Calculated properties

* NaFe2CuAs2 (P4/nmm): r2SCAN meta-GGA max. atomic moment 2.78 μ_B, μ_0M_s 0.00 T, abs(P(EF)) 0.0 %, FM stabilisation energy against the most favourable competing order -33 meV per magnetic atom
* Ba1 O6 Ru2 Sr1 (P4/mmm): r2SCAN meta-GGA max. atomic moment 1.19 μ_B, FM stabilisation energy against the most favourable competing order 18 meV per magnetic atom
* Li1 Lu4 Rh1 Si4 (P2₁/m): r2SCAN meta-GGA max. atomic moment 0.16 μ_B, μ_0M_s 0.05 T, abs(P(EF)) 2 %, FM stabilisation energy against the most favourable competing order 1 meV per magnetic atom
* Ge1 Mn1 Ni3 (P4/nmm): DFT (PBE) max. atomic moment 2.92 μ_B, μ_0M_s 0.00 T, abs(P(EF)) 0.0 %, FM stabilisation energy against the most favourable competing order -456 meV per magnetic atom
* Co3 Ge1 K3 O8 (P4̄): r2SCAN+U (remark: the magnetic order is undecided) max. atomic moment 2.78 μ_B, μ_0M_s 0.20 T
* LiCoVO4 (Imma): r2SCAN+U+rVV10 max. atomic moment 2.59 μ_B, μ_0M_s 0.00 T, FM stabilisation energy against the most favourable competing order -5 meV per magnetic atom
* FePdPt (P4/mmm): r2SCAN meta-GGA max. atomic moment 3.55 μ_B, μ_0M_s 1.09 T, abs(P(EF)) 34 %, FM stabilisation energy against the most favourable competing order 18 meV per magnetic atom
* Ca4 Fe1 O5 (R3̄m): r2SCAN+U (remark: the magnetic order is undecided) max. atomic moment 3.55 μ_B
* double perovskite La₂CoRuO₆: r2SCAN+U (remark: the magnetic order is undecided) max. atomic moment 2.56 μ_B
* Cr1 Li1 O4 Tc1 (P2₁): r2SCAN+U max. atomic moment 2.38 μ_B, μ_0M_s 0.00 T
* Fe1 In1 O3 (R3m): r2SCAN meta-GGA max. atomic moment 3.68 μ_B, μ_0M_s 0.00 T, FM stabilisation energy against the most favourable competing order -283 meV per magnetic atom
* La2CoVO6 (P-1): r2SCAN+U max. atomic moment 2.59 μ_B, μ_0M_s 0.10 T, FM stabilisation energy against the most favourable competing order -1 meV per magnetic atom
* CsCuCl3 (P-3): r2SCAN+rVV10 (remark: the magnetic order is undecided) max. atomic moment 0.56 μ_B, μ_0M_s 0.02 T, FM stabilisation energy against the most favourable competing order -4 meV per magnetic atom; vs experimental value: CsCuCl3 (phase not stated): ordered moment 0.58 μB (for Cu, 4.2 K, neutron diffraction)
* spinel HgCr₂Se₄: r2SCAN+rVV10 max. atomic moment 2.93 μ_B, μ_0M_s 0.45 T, FM stabilisation energy against the most favourable competing order 22 meV per magnetic atom; vs experimental value: ordered moment 3 μB (for Cr, 2 K, saturation magnetization per Cr ion), saturation moment per atom 0.8 μB (spinel)
* CsMoCl6 (R-3m): DFT (PBEsol) max. atomic moment 0.65 μ_B, μ_0M_s 0.05 T, abs(P(EF)) 100 %, FM stabilisation energy against the most favourable competing order 16 meV per magnetic atom
* B1 U1 (R3̄m): r2SCAN meta-GGA max. atomic moment 1.66 μ_B, μ_0M_s 0.00 T, abs(P(EF)) 0.0 %, FM stabilisation energy against the most favourable competing order -6 meV per magnetic atom
* As2 Au1 Fe1 K1 (I4̄m2): DFT (PBE) max. atomic moment 2.63 μ_B, μ_0M_s 0.00 T, abs(P(EF)) 0.0 %, FM stabilisation energy against the most favourable competing order -173 meV per magnetic atom
* F6 Fe1 W1 (P1̄): r2SCAN+U max. atomic moment 3.45 μ_B, μ_0M_s 0.21 T
* Cd1 Fe1 Mo2 O8 (P2): r2SCAN+U max. atomic moment 3.44 μ_B, μ_0M_s 0.00 T, FM stabilisation energy against the most favourable competing order -1.5 meV per magnetic atom
* Ge1 Mn1 O3 (Pmma): r2SCAN+U max. atomic moment 4.07 μ_B, μ_0M_s 0.00 T, FM stabilisation energy against the most favourable competing order -132 meV per magnetic atom; vs experimental value: Ge1 Mn1 O3 (orthopyroxene (enstatite type), Pbca): ordered moment 4.04 μB (for Mn, 4.2 K, second Mn sublattice, neutron diffraction)
* L21 Au₂TiIn: r2SCAN meta-GGA max. atomic moment 0.55 μ_B, μ_0M_s 0.00 T, abs(P(EF)) 0.0 %, FM stabilisation energy against the most favourable competing order -8 meV per magnetic atom
* B2 C1 U2 (R3̄m): r2SCAN meta-GGA (remark: the magnetic order is undecided) max. atomic moment 0.86 μ_B, μ_0M_s 0.00 T, abs(P(EF)) 0.0 %, FM stabilisation energy against the most favourable competing order -3 meV per magnetic atom
* Ba2 Eu1 Mo1 O6 (Fm3̄m): r2SCAN meta-GGA max. atomic moment 6.27 μ_B, μ_0M_s 0.53 T, abs(P(EF)) 100 %, FM stabilisation energy against the most favourable competing order 30 meV per magnetic atom
* Li2MnSiO4 (Cm): r2SCAN+U max. atomic moment 4.00 μ_B, μ_0M_s 0.00 T, FM stabilisation energy against the most favourable competing order -76.9 meV per magnetic atom
* Cr3 O8 V1 (Immm): r2SCAN meta-GGA max. atomic moment 1.98 μ_B, μ_0M_s 0.71 T, abs(P(EF)) 100 %, FM stabilisation energy against the most favourable competing order 41 meV per magnetic atom
* Co2 O7 Rb5 (Fmm2): r2SCAN+U max. atomic moment 2.84 μ_B, μ_0M_s 0.04 T
* B4 Np1 U1 (P6/mmm): r2SCAN meta-GGA (remark: the magnetic order is undecided) max. atomic moment 2.45 μ_B, μ_0M_s 0.23 T, abs(P(EF)) 17 %
* B2 C2 Na1 O12 V3 (P1̄): r2SCAN meta-GGA max. atomic moment 1.65 μ_B, μ_0M_s 0.37 T, FM stabilisation energy against the most favourable competing order 5.3 meV per magnetic atom
* Fe9Ge3O16 (C2): r2SCAN meta-GGA max. atomic moment 3.55 μ_B, μ_0M_s 1.11 T, abs(P(EF)) 100 %, FM stabilisation energy against the most favourable competing order -72.5 meV per magnetic atom
* Cr1 Fe1 Mn1 O6 Tc1 (R3): r2SCAN+U max. atomic moment 4.09 μ_B, μ_0M_s 0.00 T, FM stabilisation energy against the most favourable competing order -152 meV per magnetic atom
* Bi1 Ni9 (C2/m): r2SCAN meta-GGA (remark: the magnetic order is undecided) max. atomic moment 0.82 μ_B, μ_0M_s 0.54 T, abs(P(EF)) 69 %, FM stabilisation energy against the most favourable competing order 0.0 meV per magnetic atom
* H1 Sb1 Zr3 (P6₃/mmc): r2SCAN meta-GGA max. atomic moment 0.06 μ_B, μ_0M_s 0.07 T, abs(P(EF)) 3 %